## AlMg3B8 in P6/mmm, hexagonal
r2SCAN results
lattice parameter along the a axis: 3.045 Å
c-axis lattice parameter: 13.76 Å
mass per unit volume: 2.802 g/cm^3
nearest-neighbor distance averaged over all atoms: 1.986 Å

## C2H7N3O2 in P-1, triclinic
HSE06+D3 results
lattice parameter along the a axis: 4.264 Å
cell length b: 6.257 Å
c-axis lattice parameter: 8.488 Å
mass per unit volume: 1.607 g/cm^3
nearest-neighbor distance averaged over all atoms: 1.125 Å
lab value: a = 4.345, b = 6.295, c = 8.543 Å (single crystal, 293 K, single-crystal X-ray diffraction, on the paper's own axes)

## Ga5In2PSb6 in R3m, rhombohedral, under 0.5 GPa
r2SCAN results
lattice parameter along the a axis: 4.343 Å
c-axis lattice parameter: 74.79 Å
mass per unit volume: 5.462 g/cm^3
nearest-neighbor distance averaged over all atoms: 2.623 Å
shortest Sb–neighbor distance in the first coordination shell: 2.641 Å
first-shell Sb bond distance (max.): 2.811 Å

## MgPt2Zr in P42/mmc, tetragonal
r2SCAN results
remark: doubtful: the k-mesh, or the interpolation on it, may be too coarse
lattice parameter along the a axis: 6.454 Å
c-axis lattice parameter: 6.695 Å

## Nb5C4N in R-3m, rhombohedral
r2SCAN results
lattice parameter along the a axis: 3.159 Å
c-axis lattice parameter: 38.75 Å
mass per unit volume: 7.832 g/cm^3
nearest-neighbor distance averaged over all atoms: 2.221 Å
shortest C–neighbor distance in the first coordination shell: 2.194 Å
first-shell C bond distance (max.): 2.252 Å

## Nb4Mo8IrRh3 in Cm, -3% biaxial strain in the (001) plane
r2SCAN results
lattice parameter along the a axis: 9.751 Å
cell length b: 9.721 Å
c-axis lattice parameter: 7.048 Å
mass per unit volume: 11.18 g/cm^3
nearest-neighbor distance averaged over all atoms: 2.525 Å
shortest Mo–neighbor distance in the first coordination shell: 2.408 Å

## In5N2Sb3 in Imm2, at 2 GPa
r2SCAN results
lattice parameter along the a axis: 3.377 Å
cell length b: 24.41 Å
c-axis lattice parameter: 5.549 Å
mass per unit volume: 7.025 g/cm^3
nearest-neighbor distance averaged over all atoms: 2.465 Å
shortest In–neighbor distance in the first coordination shell: 2.114 Å

## CuGeOS in P4/nmm, tetragonal
r2SCAN+rVV10 results
lattice parameter along the a axis: 3.415 Å
c-axis lattice parameter: 12.13 Å
mass per unit volume: 4.323 g/cm^3
nearest-neighbor distance averaged over all atoms: 2.183 Å